{"compound": "Hf2ZrNb2N5", "space_group": "R3m", "method": "PET-OMAD-S (machine-learned potential)", "arithmetic mean of the Voigt and Reuss shear moduli [GPa]": 146.7, "E_Hill [GPa]": 369.0, "C11 [GPa]": 430.0, "C12 [GPa]": 134.8, "C13 [GPa]": 191.9, "C33 [GPa]": 388.7}
{"compound": "ZrPtS2Se2", "space_group": "P-3m1", "system": "+6.75% shear strain between [1-100] and [11-20]", "method": "PBE+D3(BJ)", "theoretical E_g [eV]": 0.00}
{"compound": "Sr2CuO3", "space_group": "Immm", "system": "-1.5% uniaxial strain along [010]", "method": "DFT (PBEsol)", "density of states within about 0.2 eV of the Fermi energy [states/eV per atom]": 0.119, "strain energy per atom [meV/atom]": 1.862, "uniaxial stress (tension positive) [GPa]": -2.929}
{"compound": "SiO2", "space_group": "I4/mmm", "method": "DFT (PBEsol)", "theoretical lowest direct band-gap energy E_dir [eV]": 5.423, "experiment": "SiO2 (P42/mnm): optical gap = 8.75 eV (single crystal, 290 K, optical absorption threshold)"}
{"compound": "Ga3PAs2", "space_group": "Imm2", "system": "cell parameters taken from In3PAs2", "method": "DFT (PBEsol)", "remark": "doubtful", "arithmetic mean of the Voigt and Reuss shear moduli [GPa]": 30.63, "E_Hill [GPa]": 61.05, "Hill-averaged Poisson ratio": -0.004, "polycrystalline longitudinal sound velocity [km s⁻¹]": 3.927, "aggregate shear-wave velocity V_S [km s⁻¹]": 2.782, "Debye characteristic temperature from elastic data [K]": 298.3}
{"compound": "ordered Hf0.25Ti0.75Si", "space_group": "Pm", "method": "WC", "density of states within about 0.2 eV of the Fermi energy [states/eV per atom]": 0.303}
{"compound": "AuCd", "space_group": "P-6m2", "method": "DFT (PBEsol)", "density of states within about 0.2 eV of the Fermi energy [states/eV per atom]": 0.318, "total-energy difference E − E_Pmma [meV/atom]": 67.05}
{"compound": "InYAl2N4", "space_group": "Pmm2", "method": "DFT-LDA", "average electron effective mass [m_0]": 0.13}